DFT results

Calculations on MnTa3Nb8V4S8 (P4mm) with r2SCAN+rVV10 yield a V/N of 16.3 Å^3/atom. With r2SCAN+U, we obtain for CoFeScO4 (R3m) a V/N of 11.5 Å^3/atom. Calculations on O5Ta2Zn (#141) with DFT (r2SCAN) yield a V/N of 12.5 Å^3/atom. With DFT (r2SCAN), we obtain for Al2O6Ru (#62) a V/N of 10.3 Å^3/atom. Calculations on AsHfMg2 (#6) with r2SCAN+rVV10 yield a V/N of 21.1 Å^3/atom. With DFT (r2SCAN), we obtain for CuTe5Y3 (#55) a V/N of 34.1 Å^3/atom. Calculations on FeP5Si3 (#194) with r2SCAN+rVV10 yield a V/N of 16.6 Å^3/atom. With r2SCAN+U, we obtain for Sc3GaO6 (R-3) a V/N of 11.4 Å^3/atom. With DFT (r2SCAN), we obtain for Fe9ThTi2 (#166) a V/N of 14.2 Å^3/atom. Calculations on BiO5Ru2 (#62) with r2SCAN+rVV10 yield a V/N of 11.2 Å^3/atom. Calculations on silver orthoarsenate (#218) (NSP calculation) with r2SCAN+rVV10 yield a V/N of 14.2 Å^3/atom. Experimentally, Ag3AsO4 (P-43n) has a volume of 14.31 Å³/atom (diffraction). Calculations on In2SiTe5 (P-3m1) with r2SCAN+rVV10 yield a V/N of 32.4 Å^3/atom. With DFT (r2SCAN), we obtain for KLaSi (#129) a V/N of 44.5 Å^3/atom. With DFT (r2SCAN), we obtain for GdRuO3 (Cmcm) a V/N of 11.5 Å^3/atom. With DFT (r2SCAN), we obtain for delta-tantalum(III) nitride (#225) a V/N of 10.6 Å^3/atom. When TaN (P6/mmm) is measured, the volume is 11.28 Å³/atom (diffraction). With DFT (r2SCAN), we obtain for Ag3Ge2 (C2/m) a V/N of 20.3 Å^3/atom.